When the rhombohedral Al₂CS (11-20) surface [#160] (t_film = 10.4 Å) is calculated with DFT (LDA), the calculated VBM–CBM gap is 0.84 eV.
When the wurtzite aluminium nitride (10-10) surface [#186] (t_film = 5.4 Å) is calculated with HSE06@PBE, the calculated VBM–CBM gap is 3.81 eV. Experiment gives bulk AlN (2H, P63mc) a band gap of 6.2 eV (300 K).
We ran DFT-PBEsol on a (110) film of ZnSe (about 8 Å thick, with O for the outermost Se) and found that its calculated VBM–CBM gap is 0.50 eV.
When the (100) surface of BaCdPF [P4/nmm] (10.9 Å film) is calculated with r2SCAN+D3(BJ), the calculated VBM–CBM gap is 1.21 eV.
We ran PBE0@PBE on a sheet of Sb2Cl3I3 [P31m] (2 layers) and found that its calculated VBM–CBM gap is 3.15 eV.
We ran DFT-PBEsol on B2 AlPt [#221] and found that its calculated VBM–CBM gap is 0.00 eV. Experiment gives AlPt (cubic chiral B20 (FeSi type), P213) a band gap of 0 eV (metallic, no gap).
We ran HSE03 on monoclinic Ca₂Sn₂SiGeO₁₀ [#5] and found that its calculated VBM–CBM gap is 4.53 eV.
We ran HSE06@PBE on the beta-carborundum (110) surface (15.5-Å-thick slab passivated with hydrogen) and found that its calculated VBM–CBM gap is 2.61 eV. Measurements on bulk SiC (beta, F-43m) find a band gap of 2.4 eV.
We ran DFT-PBEsol on orthorhombic intermetallic Hf₄Zr₂AlGa [#25] and found that its calculated VBM–CBM gap is 0.00 eV.
We ran DFT-PBE on an isolated sheet of monoclinic Hf₂ZrSe₃Te₃ [#8] (1L nanosheet) and found that its calculated VBM–CBM gap is 0.00 eV.
When the (001) facet of orthorhombic barium tin germanide (BaSnGe₂) [#63] (t_film = 10.4 Å) is calculated with revPBE+D3(BJ), the calculated VBM–CBM gap is 0.00 eV.
When the (11-20) facet of trigonal scandium indium aluminum nitride (ScInAl₂N₄) [#156] (t_film = 6.6 Å) is calculated with DFT-r2SCAN, the calculated VBM–CBM gap is 1.87 eV.
When the tetragonal intermetallic CuAuSn (001) surface [#139] (t_film = 12.8 Å) is calculated with DFT-r2SCAN, the calculated VBM–CBM gap is 0.00 eV.
When orthorhombic Si₉C [#44] is calculated with DFT-PBEsol, the calculated VBM–CBM gap is 0.00 eV.
We ran PBE0@PBE on the PbCl2-type barium dichloride (001) surface (t_film = 18.7 Å) and found that its calculated VBM–CBM gap is 7.12 eV.
When the (100) surface of TaMo [Cmmm] (6.5 Å film) is calculated with DFT-r2SCAN, the calculated VBM–CBM gap is 0.00 eV.
When the (100) surface of GaAl2As3 [I-4m2] (10.1 Å film) is calculated with DFT-HSE06, the calculated VBM–CBM gap is 1.38 eV.
We ran DFT-r2SCAN on LuAlO3 [R3c] and found that its calculated VBM–CBM gap is 6.05 eV.
We ran revPBE on a slab cut parallel to the (111) plane of intermetallic AlCu₃ (about 8 Å thick, with antimony in place of the outermost aluminum) and found that its calculated VBM–CBM gap is 0.00 eV.
When Rb2ClI [P4/mmm] is calculated with DFT-PBEsol, the calculated VBM–CBM gap is 3.31 eV.
We ran HSE06@PBE on the alpha-quartz silicon(IV) oxide (0001) surface (t_film = 5.5 Å) and found that its calculated VBM–CBM gap is 5.43 eV. In the lab, bulk SiO2 (α-quartz, P3121) shows a band gap of 8.9 eV.
When BaBiO2Cl [Cmcm] is calculated with DFT (LDA), the calculated VBM–CBM gap is 3.27 eV. Measurements on it find a band gap of 3.71 eV (powder, UV-vis diffuse reflectance).
We ran PBEsol+D3 on trigonal magnesium cadmium sulfide (Mg₅CdS₆) [#157] and found that its calculated VBM–CBM gap is 3.00 eV.
When the (100) facet of tetragonal lithium barium gallium phosphide (LiBaGaP₂) [#119] (t_film = 7.9 Å) is calculated with HSE06@PBE, the calculated VBM–CBM gap is 0.68 eV.
When the (0001) surface of β-Ge3N4 [P63/m] (6.2 Å film) is calculated with HSE06@PBE, the calculated VBM–CBM gap is 2.11 eV.
When the (001) surface of rock-salt BaO [Fm-3m] (11.0 Å film) is calculated with WC (remark: doubtful: the pseudopotential, basis or grid may have caused an error), the calculated VBM–CBM gap is 2.25 eV. In the lab, bulk BaO (Fm-3m) shows a band gap of 3.8 eV.
We ran DFT-PBE on the (010) facet of orthorhombic lithium strontium germanide (LiSr₂Ge₃) [#58] (t_film = 17.6 Å) and found that its calculated VBM–CBM gap is 0.00 eV.
We ran DFT-PBE on the (11-20) surface of TiCrC2 [R-3m] (4.4 Å film) (remark: doubtful) and found that its calculated VBM–CBM gap is 0.00 eV.
When monoclinic diniobium pentoxide [#11] is calculated with GLLB-SC, the calculated VBM–CBM gap is 4.89 eV. When Nb2O5 (U3O8 type) is measured, the band gap is 3.3 eV.
We ran DFT-r2SCAN on the (100) facet of tetragonal barium nickel sulfide (BaNiS₂) [#129] (t_film = 8.7 Å) and found that its calculated VBM–CBM gap is 0.00 eV.
When orthorhombic lithium silver bromide (LiAg₂Br₃) [#65] is calculated with DFT-HSE06, the calculated VBM–CBM gap is 2.25 eV.
We ran DFT-PBEsol on the (10-10) facet of trigonal platinum chromium antimonide (PtCrSb₂) [#164] (t_film = 7.1 Å) and found that its calculated VBM–CBM gap is 0.00 eV.